{"compound": "ZnCd2Al3Bi3Te3", "space_group": "Cm", "method": "HSE", "calculated energy band gap [eV]": 0.71}
{"compound": "Hf2NbSn", "space_group": "P4/mmm", "method": "rSCAN", "DOS within ~0.2 eV of E_F [states/eV per atom]": 0.624, "mean Fermi speed [10⁵ m/s]": 4.192}
{"compound": "Ga5As4Sb", "space_group": "I-4", "method": "GFN1-xTB (tight binding)", "atomic volume [Å^3/atom]": 25.0}
{"compound": "HfAl5", "space_group": "Cmmm", "system": "+2% axial strain along [001] at fixed cross-section", "method": "HSE", "DOS within ~0.2 eV of E_F [states/eV per atom]": 0.451, "E(ε) − E(0) [meV atom⁻¹]": 3.398, "tension-positive uniaxial stress [GPa]": 2.703}
{"compound": "BaZn2Al2", "space_group": "P4/mmm", "method": "LDA", "formation energy [eV atom⁻¹]": -0.23}
{"compound": "In2GaAlP3Sb", "space_group": "Cm", "system": "+2% biaxial strain in the (001) plane", "method": "LDA", "calculated energy band gap [eV]": 0.22}
{"compound": "Ni3InSi2", "space_group": "P6/mmm", "method": "r²SCAN", "formation energy [eV atom⁻¹]": -0.39}
{"compound": "wurtzite AlN", "space_group": "P63mc", "system": "-1.6% biaxial strain in the (11-20) plane", "method": "PBEsol on HSE06 bands + spin-orbit coupling", "direction-averaged μ_e at 300 K [cm2/V·s]": 696.6, "electron mobility (strain-plane average, 300 K) [cm2/V·s]": 621.7, "electron drift mobility at 300 K, perpendicular to the strain plane [cm2/V·s]": 846.2, "μ_p at 300 K (isotropic average) [cm2/V·s]": 72.94, "μ_h (strain-plane average, 300 K) [cm2/V·s]": 91.22, "hole mobility μ_h normal to the plane of strain at 300 K [cm2/V·s]": 36.38, "lab value": "unstrained AlN (P63mc): electron mobility = 426 cm²/(V s); unstrained AlN (wurtzite, P63mc): hole mobility = 14 cm²/(V s) (highest value)"}
{"compound": "Cr5Pt", "space_group": "Cmmm", "method": "PET-OMat-S (machine-learned potential)", "remark": "without LO-TO splitting", "highest Γ-point phonon frequency [cm⁻¹]": 280}
{"compound": "ZnHg2Te3", "space_group": "I-4m2", "method": "r²SCAN", "remark": "doubtful: two programs disagree under PBEsol", "lattice thermal conductivity in the c direction at 300 K [W/(m·K)]": 0.704}
{"compound": "BeTe", "space_group": "F-43m", "method": "GGA-PBEsol", "VRH shear modulus G [GPa]": 40.68, "modulus of elasticity (Hill average) [GPa]": 99.65, "C11 [GPa]": 99.95, "C12 [GPa]": 40.54, "C44 [GPa]": 50.22, "lab value": "BeTe (F-43m): C11 = 89 GPa (film, Raman frequencies of folded acoustic phonons)"}
{"compound": "Zn5S2Te3", "space_group": "I-4m2", "method": "GGA-PBEsol", "softest optical mode frequency at q = 0 (negative if unstable) [cm⁻¹]": 43.61}